Calculated properties

In experiments on unstrained Sr2ZnWO6 (P21/c), the volume is 12.52 Å³/atom (diffraction). Calculations on Sr2ZnWO6 (P21/c) (+1.5% biaxial strain in the (001) plane) with DFT-PBE yield a volume of 13 Å³/atom.
When HfO2 (P21/c) is measured, the volume is 11.53 Å³/atom (diffraction). With CHGNet 0.3.0 (machine-learned potential), we obtain for polar orthorhombic HfO2 (Pca21, No. 29) a volume of 11 Å³/atom.
Calculations on NbSi6Ta2 (C222, No. 21) ((001)-plane biaxial strain: +1.6%) with PET-OMAD-S (machine-learned potential) yield a volume of 15 Å³/atom.
With DFT-PBE, we obtain for C5Si4Ti (R3m, No. 160) a volume of 11 Å³/atom.
Calculations on Ga3InS3Se (P3m1, No. 156) with optB88-vdW yield a volume of 25 Å³/atom.
With MEAM (force field), we obtain for Fe13Ni3 (P4/mmm, No. 123) a volume of 12 Å³/atom.
With DFT-r2SCAN, we obtain for GaNi5Zn4 (P4/m, No. 83) (-3.6% [001] uniaxial strain) a volume of 12 Å³/atom.
Calculations on GeN2OTi (Cm, No. 8) with PET-MAD-S 1.6 (machine-learned potential) yield a volume of 14 Å³/atom.
With DFT-PBE, we obtain for Au3CuPd (P3m1, No. 156) a volume of 19 Å³/atom.
Calculations on Th3B2C3 (P2/m) (+1% uniaxial strain along [001]) with PET-MAD-S 1.6 (machine-learned potential) yield a volume of 16 Å³/atom.
With DFT-PBEsol, we obtain for CInNb2 MAX phase ((11-20)-plane biaxial strain: +1.5%) a volume of 16 Å³/atom.
When unstrained WN (P-6m2) is measured, the volume is 10.23 Å³/atom (diffraction). Calculations on delta-WN (P-6m2) (-1.6% uniaxial strain along [1-100]) with SevenNet-0 (machine-learned potential) yield a volume of 10 Å³/atom.